Computed values

[RPBE against the same mixture] CuF3 (R-3c), compare: mixture: RPBE formation energy with respect to the mixture of competing phases = -61 meV per atom
[r2SCAN+rVV10] LaKF4 (I41/amd): V/N = 16.7 Å^3/atom
[r²SCAN] Ni3I2O12 (P-3): calculated minimum direct band gap = 1.46 eV
[r²SCAN] Ti2Rb2O5 (C2/m): V/N = 16.6 Å^3/atom
[r2SCAN+U] MnFe2TcO6 (R3): E_f = -1.79 eV per atom
[r2SCAN+rVV10] Cs3Bi (Fm-3m): V/N = 49.0 Å^3/atom
[HSE] LuO2H (Pca21): E_f = -2.69 eV per atom
[GGA-PBEsol] GaZn2CuTe4 (I-42m): total magnetic moment per atom = 0.00 Bohr magnetons per atom
[HSE] LaPdBi (P63/mmc): calculated electronic band gap = 0.00 eV; vs experiment: LaPdBi (F-43m): band gap 0.05 eV (polycrystal, thermal activation of resistivity above room temperature)
[r2SCAN+rVV10] InCs2AsI6 (Fm-3m): E_f = -0.94 eV per atom
[r²SCAN] FePd2Te2 (Ibam): largest local moment = 2.95 Bohr magnetons, μ_0M_s = 0.30 T, absolute spin polarisation at the Fermi level = 17 %, energy gain of the FM state over the most stable alternative spin configuration = 6 meV per magnetic atom
[GGA-PBE] Cr2N (Pnnm): V/N = 9.7 Å^3/atom; vs experiment: Cr2N (P-31m): volume 9.97 Å³/atom (diffraction)
[r²SCAN] SnAuLa (P-6m2): B0 = 55 GPa
[r²SCAN] sapphire (Al2O3): V/N = 8.5 Å^3/atom; vs experiment: volume 8.50 Å³/atom (diffraction)
[r²SCAN] Cr2YSi2 (I4/mmm): D_calc = 4.88 g/cm³, atomisation energy per atom = 4.65 eV per atom, density of states at the Fermi level = 0.43 per eV per atom
[r²SCAN] RhLi7 (Pmna): V/N = 16.0 Å^3/atom
[r²SCAN] AlV3N (Pm-3m): total magnetic moment per atom = 0.00 Bohr magnetons per atom
[r2SCAN+U] CoMnF5 (C2/c): calculated minimum direct band gap = 0.73 eV
[r2SCAN+U+rVV10] Fe2LuO4 (R-3m): total magnetic moment per atom = 0.00 Bohr magnetons per atom; vs experiment: net moment 0.414 μB/atom (a saturated moment, from the magnetisation)
[HSE] Na2HfF6 (R3): E_f = -3.51 eV per atom
[r²SCAN] Al3Th (I4/mmm): total magnetic moment per atom = 0.00 Bohr magnetons per atom
[HSE] CaSO4 (I-42m): V/N = 12.7 Å^3/atom; vs experiment: CaSO4 (Cmcm): volume 12.73 Å³/atom (diffraction)
[r2SCAN+U+rVV10] MnNi2Cl6 (C2/m): largest local moment = 4.48 Bohr magnetons, μ_0M_s = 0.00 T, energy gain of the FM state over the most stable alternative spin configuration = -1 meV per magnetic atom
[r²SCAN] A-site-ordered Mn2LaBaO6: total magnetic moment per atom = 0.70 Bohr magnetons per atom; vs experiment: saturation moment per atom 0.6 μB (A-site ordered perovskite, tetragonal, in 5 T field, magnetization)